First-principles data

Formula & Symmetry & Case & experiment & Method & Remark & Result \\
\hline
Co2NiGa3 & P-3m1 & - & - & hybrid DFT (HSE06) & - & net magnetic moment μ 0.4 μB/atom \\
NaMgSb & P4/nmm & (001) facet, 7.6 Å film & - & DFT (r2SCAN) & - & electron affinity χ 1.5 eV \\
GaAlPSb & P2/m & neutral gallium monovacancy, 32-atom cell, from the pure elements & - & hybrid DFT (HSE06) & doubtful: it includes the strain energy of another functional's geometry & ΔE_f 1.3 eV \\
Nb2GaC & R-3m & (11-20) facet, 6.2 Å film & - & hybrid DFT (HSE06) & doubtful: it includes the strain energy of another functional's geometry & γ_surf 2.5 J/m² \\
wurtz-stannite AgCd2GaSe4 & Pmn21 & neutral Se vacancy (site 2 of 3), 32-atom cell & undoped AgCd2GaSe4 (Pmn21): band gap = 1.7 eV (293 K, optical absorption edge) & hybrid DFT (HSE06) & - & calculated width of the largest electronic gap close to E_F 1.791 eV; calculated E_LUMO − E_HOMO 1.791 eV \\
Ti2RhNiSb2 & R3m & (11-20) facet, 8.4 Å film & - & hybrid DFT (HSE06) & doubtful & electron affinity χ 4.0 eV \\
HfCoNi4 & F-43m & neutral Hf vacancy, 24-atom cell & - & hybrid DFT (HSE06) & - & mean density of states in a window of roughly ±0.4 eV centred on E_F 0.445 states/eV per atom; near-E_F spin polarization -48.97 %; M_tot per cell 14.49 μB; maximum site-projected spin moment 2.391 μB \\
D03 Ta3W & Fm-3m & (110) facet, 9.2 Å film & - & optB88-vdW & doubtful: it includes the strain energy of another functional's geometry & γ_surf 2.7 J/m² \\
Co4Ni & Immm & (010) facet, 7.0 Å film & - & rVV10 & - & mean density of states in a window of roughly ±0.2 eV centred on E_F 1.176 states/eV per atom; near-E_F spin polarization -71.44 %; maximum site-projected spin moment 1.796 μB \\
LaYAsSb & R3m & - & - & hybrid DFT (HSE06) & doubtful: it includes the strain energy of another functional's geometry & heat of formation -1.6 eV atom⁻¹ \\
Ca2CuGe2 & C2/m & - & - & PET-OMAD-S (machine-learned potential) & - & cell volume per atom 21 A^3/atom \\
Pt3AgCu8 & - & (001) surface slab, about 13 Å thick ({111} on the underlying cubic axes) & - & DFT (PBEsol) & - & cell parameter a 5.342 Å; b 8.953 Å; mean distance to the closest neighbouring atom 2.547 Å; vertical height h between the lowest and highest atoms 10.99 Å \\
AlB2-type YB2 & P6/mmm & Ag substituting for Y, 1 in 8 & - & DFT (PBEsol) & - & mean density of states in a window of roughly ±0.4 eV centred on E_F 0.297 states/eV per atom \\
MoPt3Pd3 & P6_3/m & - & - & PET-OMAD-S (machine-learned potential) & - & Hill shear modulus 75.25 GPa; Hill-averaged Young's modulus 204.9 GPa; single-crystal elastic constant C11 356.1 GPa; single-crystal elastic constant C12 201.2 GPa; single-crystal elastic constant C13 175.0 GPa; single-crystal elastic constant C33 403.0 GPa \\
TiPd & - & (100) surface slab, about 11 Å thick, with Ni for the outermost Pd & - & DFT (PBEsol) & - & WF 4.1 eV \\
Hf3Co2Cu2Au & Ama2 & - & - & DFT (PBEsol) & - & heat of formation -0.4 eV atom⁻¹ \\